When Ag2Te (P21/c) is measured, the band gap is 0.06 eV.
Task: estimate the PBE+D3 result for monoclinic Ag₂Te.
Answer: calculated VBM–CBM gap 0.00 eV

Q: What does r2SCAN0 give for wolframite TaInO₄ (on the r2SCAN structure)?
A: The calculated VBM–CBM gap is 6.47 eV.

In experiments on GeS2 (phase not stated), the band gap is 3.4 eV.
Q: What does CAM-B3LYP give for β-GeS2 [P21/c] (on the r2SCAN+rVV10 structure)?
A: The calculated VBM–CBM gap is 6.33 eV.

Experiment gives CdEuGeSe4 (Ama2) a band gap of 2.25 eV (orthorhombic).
Task: estimate the LC-ωPBE result for CdEuGeSe₄ [Ama2, #40] (on the r2SCAN+rVV10 structure).
Answer: calculated VBM–CBM gap 6.42 eV

Task: estimate the HSE06 result for Fe₂BP₃O₁₂ [P6₃/m, #176] (on the r2SCAN+U structure).
Answer: calculated VBM–CBM gap 4.09 eV

Q: What does PBE0 give for thallium copper niobium selenide (Tl₃CuNb₂Se₁₂) [P2₁/c, #14] (on the r2SCAN+rVV10 structure)?
A: The calculated VBM–CBM gap is 2.33 eV.

In experiments on ZnCu2GeSe4 (tetragonal), the band gap is 1.63 eV.
Q: What does HISS give for stannite-type ZnCu₂GeSe₄ (on the r2SCAN structure)?
A: The calculated VBM–CBM gap is 1.22 eV.

In the lab, CaO (Fm-3m) shows a band gap of 7.0 eV.
Task: estimate the PBE0 result for lime (CaO).
Answer: calculated VBM–CBM gap 6.05 eV